Calculated properties

Formula	Symmetry	System	Method	Remark	Result	observed
monoclinic Ge1 Se4 Sn1	C2, monoclinic	-	PBEsol	doubtful	mean electronic relative permittivity 8.252; long-wavelength refractive index (mean over directions) 2.873	-
Fr4AgAu3S4	C2/m	-	r2SCAN	-	mean electronic relative permittivity 4.098; long-wavelength refractive index (mean over directions) 2.025	-
monoclinic strontium tantalum fluoride SrTaF7	P21/m, monoclinic	-	r2SCAN+D3(BJ)-ATM	-	mean electronic relative permittivity 2.403; long-wavelength refractive index (mean over directions) 1.550	-
rhombohedral As1 La1 O1 Zn1	R-3m, rhombohedral	-	PBEsol	doubtful	mean electronic relative permittivity 9.666; long-wavelength refractive index (mean over directions) 3.109	-
rhombohedral lanthanum aluminate	R-3c, rhombohedral	-	r2SCAN+D4	-	mean electronic relative permittivity 4.401; long-wavelength refractive index (mean over directions) 2.098; birefringence (extraordinary less ordinary index) -0.012	electronic permittivity 4.51 (perovskite, single crystal, FTIR reflectivity with factorized TO-LO fit), refractive index 2 (single crystal, at 611 nm)
K3AgO2	Ibam	-	r2SCAN+D3(BJ)	-	mean electronic relative permittivity 3.413; long-wavelength refractive index (mean over directions) 1.848	-
tetragonal N1 O1 Ta1	I41md, tetragonal	+1.5% equibiaxial strain in (001), other strain components zero	LDA	-	mean electronic relative permittivity 7.702; long-wavelength refractive index (mean over directions) 2.775; birefringence (extraordinary less ordinary index) -0.133	-
tetragonal calcium platinum selenide Ca2PtSe	P4/mmm, tetragonal	-	PBEsol	doubtful	mean electronic relative permittivity 10.19; long-wavelength refractive index (mean over directions) 3.193	-